Calculated properties

Task: estimate the DFT (LDA) result for wurtzite CdO in P63mc.
Answer: K0 110 GPa
Experimentally, CdO (monteponite, Fm-3m) has a bulk modulus of 148 GPa (isothermal).

Task: estimate the DFT (PBEsol) result for antiperovskite Sc3SnC (cell parameters taken from Sc3AlC).
Answer: K0 113 GPa

Q: What does DFT (PBEsol) give for CsGeCl3 in R3m?
A: The K0 is 14 GPa.

Q: What does SevenNet-0 (machine-learned potential) give for chalcopyrite MgSiN2 in I-42d?
A: The K0 is 173 GPa.
Experiment gives MgSiN2 (Pna21) a bulk modulus of 184 GPa (powder).

Task: estimate the MACE-MPA-0 (machine-learned potential) result for As1 In1 O4 in Cmmm.
Answer: K0 169 GPa

Task: estimate the PET-OMat-S (machine-learned potential) result for Na2Cu2WO6 (sodium copper tungsten oxide) in C2/m.
Answer: K0 65 GPa

Q: What does SevenNet-0 (machine-learned potential) give for Mg2 O8 S1 Se1 in Amm2?
A: The K0 is 59 GPa.

Task: estimate the DFT (r2SCAN) result for orthorhombic NiGe in Pnma.
Answer: K0 149 GPa

Task: estimate the MACE-MPA-0 (machine-learned potential) result for the Fe-Mn-Ni-Pt compound FeMnNiPt in P4/mmm.
Answer: K0 188 GPa

Task: estimate the SevenNet-0 (machine-learned potential) result for CaLuAl4Ge4 (calcium lutetium aluminum germanide) in P2/m.
Answer: K0 61 GPa

Q: What does PET-OMAD-S (machine-learned potential) give for BiNiO3 (bismuth nickel oxide) in R3c?
A: The K0 is 140 GPa.

Task: estimate the PET-MAD-S 1.6 (machine-learned potential) result for Sc5N4P in I4/m.
Answer: K0 159 GPa

Q: What does DFT (PBEsol) give for InGaN2 in P3m1?
A: The K0 is 153 GPa.

Q: What does PBE+D3(BJ) give for rocksalt ZnO (remark: doubtful)?
A: The K0 is 176 GPa.
As measured, it has a bulk modulus of 202.5 GPa (powder, 300 K, high-pressure X-ray diffraction).

Q: What does PET-OMAD-S (machine-learned potential) give for zincblende CdTe in F-43m?
A: The K0 is 41 GPa.
As measured, CdTe (F-43m) has a bulk modulus of 42.1 GPa.

Task: estimate the rigid-ion Morse (force field) result for wurtzite MgO in P63mc.
Answer: K0 115 GPa
When MgO (periclase, Fm-3m) is measured, the bulk modulus is 162.8 GPa (298 K, adiabatic, Voigt-Reuss-Hill average).

Q: What does DFT (PBEsol) give for Pt in Fm-3m?
A: The K0 is 299 GPa.
In the lab, it shows a bulk modulus of 277 GPa (fcc).

Q: What does PET-MAD-S 1.6 (machine-learned potential) give for Hf2Ti3C5 (hafnium titanium carbide) in R-3m?
A: The K0 is 226 GPa.

Task: estimate the PET-OMAD-S (machine-learned potential) result for VW4Si10 (vanadium tungsten silicide) in I4/mmm.
Answer: K0 206 GPa

Task: estimate the DFT (PBE) result for the Li-Mg-Au-Sn compound LiMgAuSn in F-43m (cell parameters taken from LiMgPdSn).
Answer: K0 93 GPa

Task: estimate the PET-MAD-S 1.6 (machine-learned potential) result for In4Ga4P5As3 in P1.
Answer: K0 66 GPa

Task: estimate the DFT (r2SCAN) result for Ge1 Ru4 Si3 in R3.
Answer: K0 212 GPa

Task: estimate the r2SCAN+D3(BJ) result for Cu2InScO4 (copper indium scandium oxide) in P-3m1.
Answer: K0 148 GPa

Q: What does PET-OMat-S (machine-learned potential) give for N8 Si3 Zr3 in P-6?
A: The K0 is 128 GPa.

Q: What does SevenNet-0 (machine-learned potential) give for HgBe3S4 (mercury beryllium sulfide) in P3m1?
A: The K0 is 68 GPa.

Q: What does MACE-MPA-0 (machine-learned potential) give for VMoAs2 in P-6m2?
A: The K0 is 141 GPa.

Task: estimate the DFT (PBE) result for InSb (indium antimonide) in Immm.
Answer: K0 47 GPa
When InSb (zincblende, F-43m) is measured, the bulk modulus is 46.5 GPa (ultrasonic).

Q: What does PET-MAD-S 1.6 (machine-learned potential) give for N2 Si1 Zn1 in P3m1?
A: The K0 is 184 GPa.

Task: estimate the MACE-MPA-0 (machine-learned potential) result for HgZnSeTe in R3m.
Answer: K0 41 GPa

Task: estimate the DFT (PBE) result for PtTe2 (platinum telluride) in Pa-3.
Answer: K0 92 GPa

Task: estimate the PET-OMat-S (machine-learned potential) result for ErHfC4 (erbium hafnium carbide) in Pmmm.
Answer: K0 166 GPa

Q: What does DFT (PBE) give for L12 FeCu3 in Pm-3m (remark: not the ground state)?
A: The K0 is 138 GPa.